Simulation summary

Within SCAN, rutile tin dioxide (P42/mnm) is found to have an atomic volume of 12 A^3/atom. In the lab, SnO2 (P42/mnm) shows a volume of 11.91 Å³/atom (diffraction).
monoclinic K2LaYTe4 (C2/m) was studied in PBE, where its atomic volume equals 38 A^3/atom.
Sc2AgSnN4 (P-6m2) was studied in PET-MAD-S 1.6 (machine-learned potential), where its atomic volume equals 14 A^3/atom.
ScInCd2Al2O8 (Pm) was studied in PBE, where its atomic volume equals 12 A^3/atom.
Within PBEsol, B1 lanthanum monotelluride is found to have an atomic volume of 33 A^3/atom. In the lab, it shows a volume of 33.22 Å³/atom (diffraction).
Within MACE-MPA-0 (machine-learned potential), C54 titanium digermanide (uniaxial strain ∥ [010]: -0.75%) is found to have an atomic volume of 16 A^3/atom. Experimentally, unstrained TiGe2 (Fddd) has a volume of 15.97 Å³/atom (diffraction).
Within PBE, trigonal SiSn (P-3m1) is found to have an atomic volume of 28 A^3/atom.
Within PBEsol, wurtzite aluminum antimonide (P63mc) is found to have an atomic volume of 29 A^3/atom. Experimentally, AlSb (F-43m) has a volume of 28.86 Å³/atom (diffraction).
Within PET-OMAD-S (machine-learned potential), cubic Mo6TiPt (Pm-3) is found to have an atomic volume of 15 A^3/atom.
rhombohedral In2PAs (R-3m) was studied in GFN1-xTB (tight binding), where its atomic volume equals 20 A^3/atom.
Within r2SCAN, rhombohedral Hf3Zr2N5 (R-3m) is found to have an atomic volume of 12 A^3/atom.
Within vdW-DF-cx, orthorhombic Rb2Au2Ti2PN3 (Fmm2) is found to have an atomic volume of 24 A^3/atom.
Within PBE, Cd2In3GaO8 (R-3m) is found to have an atomic volume of 14 A^3/atom.
2H-tin disulfide (+2.4% biaxial strain parallel to (0001)) was studied in PBE+D3(BJ), where its atomic volume equals 23 A^3/atom.
MoSiC2 (P3m1) (+1.6% biaxial strain in the (10-10) plane) was studied in LDA, where its atomic volume equals 11 A^3/atom.
α-calcium digermanide (+3% biaxial strain parallel to (0001)) was studied in PET-MAD-S 1.6 (machine-learned potential), where its atomic volume equals 25 A^3/atom.
trigonal Sn3Si5C4Ge4 (P3m1) (at a pressure of 10 GPa) was studied in PBEsol, where its atomic volume equals 16 A^3/atom.
trigonal gallium oxide (Ga2O3) (P3121) was studied in PBE, where its atomic volume equals 14 A^3/atom. As measured, Ga2O3 (C2/m) has a volume of 10.44 Å³/atom (273 K, diffraction).
Within PBEsol, hcp aluminum is found to have an atomic volume of 16 A^3/atom. Experiment gives Al (Fm-3m) a volume of 16.60 Å³/atom (diffraction).
Within r2SCAN, rhombohedral PbAl2ZrO6 (R32) is found to have an atomic volume of 10 A^3/atom.
CdBiS2Cl (Pnma) (-2% biaxial strain in the (100) plane) was studied in PBEsol, where its atomic volume equals 23 A^3/atom. As measured, unstrained CdBiS2Cl (Pnma) has a volume of 23.76 Å³/atom (293 K, diffraction).
tetragonal BaTi2HfO6 (P4/mmm) (at a pressure of 16 GPa) was studied in MACE-MPA-0 (machine-learned potential), where its atomic volume equals 11 A^3/atom.
rutile niobium dioxide was studied in PBE, where its atomic volume equals 12 A^3/atom. When NbO2 (I41/a) is measured, the volume is 11.59 Å³/atom (diffraction).
hexagonal barium manganite (BaMnO3) (P63mc) (-0.75% biaxial strain parallel to (0001)) was studied in MACE-MPA-0 (machine-learned potential), where its atomic volume equals 14 A^3/atom. As measured, unstrained BaMnO3 (P63/mmc) has a volume of 13.03 Å³/atom (diffraction).